Calculated properties

compound; symmetry; case; theory; remark; result; measured
CoNi; R-3m; (11-20) surface, 6.1 Å film; DFT-LDA; -; magnetic moment 1.2 μB/atom; -
YAlO3; R-3c; (11-20) face, d_slab = 7.9 Å; r2SCAN meta-GGA; -; electron affinity 2.1 eV; -
TiVO4; P-42_1m; (100) face, d_slab = 4.6 Å; PW91; -; magnetic moment 0.2 μB/atom; -
Mg2GeSiN4; P2_1; -; HSE06@PBE; -; "computed widest gap near the Fermi level 5.062 eV; computed gap between filled and empty levels 5.062 eV"; -
diamond cubic Si; Fd-3m; substitutional phosphorus, 1 out of 54; PET-OMat-S (machine-learned potential); -; substitution energy 0.1 eV; -
NaSr2O6Cl; Fm-3m; neutral sodium vacancy, cell size N_atoms = 40; DFT (PBEsol); -; "mean outward shift of the defect site's first shell of neighbours 0.011 Å; largest shift of a host atom 0.075 Å"; -
InGaN2; P3m1; (11-20) face, d_slab = 6.6 Å; HSE06@PBE; -; electron affinity 4.2 eV; -
GeSiN2O; Cm; Ga substituting for Si, 1 in 6; DFT-LDA; doubtful: the moment doesn't fit the electron count, so bands are partly filled on this k-mesh; "net spin moment of the cell 0.890 μB; largest spin moment on one atom 0.137 μB"; -
NaH; Fm-3m; tin at the sodium position, 1 out of 16; DFT (PBEsol); -; "net spin moment of the cell 1 μB; largest spin moment on one atom 0.143 μB"; -
In2AsSb; P3m1; (11-20) face, d_slab = 6.8 Å; HSE06 hybrid DFT; -; computed band gap 1.3 eV; InAs0.50Sb0.50 (alloy, zinc blende, F-43m): band gap = 0.11 eV (film, 5 K, magneto-infrared transmission)
CsKH2F4; I422; -; PBE+D3; doubtful; hole mass (harmonic mean over directions) 4.181 m_e; -
chalcopyrite AgAlTe2; -; (110) face, d_slab = 6.6 Å; HSE06@PBE; -; ionization potential 5.9 eV; -
1T-PtSe2; P-3m1; arsenic at the selenium position, 1 out of 18; PBE+D3(BJ); -; "lattice constant a 3.772 Å; lattice constant c 4.801 Å; mean distance from the doped site to its 3 nearest neighbours 2.527 Å; change in volume per atom -0.460 %"; -
In4PSb3; P-4m2; neutral antimony on the indium site (next to 2 P and 2 Sb), cell size N_atoms = 32; DFT (PBEsol); -; "mean outward shift of the defect site's first shell of neighbours 0.098 Å; largest shift of a host atom 0.151 Å"; -
TiMoC; I-4m2; -; DFT (PBEsol); -; density of states within about 0.2 eV of the Fermi level 0.590 states/eV per atom; -
C54 TiSi2; Fddd; (010) face, d_slab = 10.2 Å; DFT (PBEsol); -; density of states within about 0.2 eV of the Fermi level 0.525 states/eV per atom; -
rock-salt InN; Fm-3m; (110) surface, 6.6 Å film; revPBE; doubtful: it includes the strain energy of another functional's geometry; surface energy 1.2 J/m2; -
HfSnS2Se2; Pm; sheet, layer count 1; HSE06 hybrid DFT; -; computed smallest direct gap 1.184 eV; -
AlCu; P-6m2; -; DFT (PBEsol); -; density of states within about 0.2 eV of the Fermi level 0.240 states/eV per atom; -
RbAu4In2; I4/mcm; -; PET-OMat-S (machine-learned potential); -; formation energy -0.3 eV/atom; -
InGaS3; R32; (10-10) face, d_slab = 5.6 Å; DFT (PBE); -; surface energy 0.0 J/m2; -
GaB2As3; Imm2; (100) face, d_slab = 3.6 Å; r2SCAN meta-GGA; -; electron affinity 3.8 eV; -
RuNiSi4; P4/mmm; (101) face, d_slab = 12.7 Å; DFT (PBEsol); -; "mean distance to the nearest neighbour 2.308 Å; distance between the film's outermost nuclei 10.75 Å; shortest distance between two atoms 2.259 Å"; -
K4ZnAs2; R-3m; neutral potassium vacancy (9-fold site), 28-atom host supercell, chemical potentials taken from the elemental phases; r2SCAN meta-GGA; doubtful: it includes the strain energy of another functional's geometry; formation energy 1.9 eV; -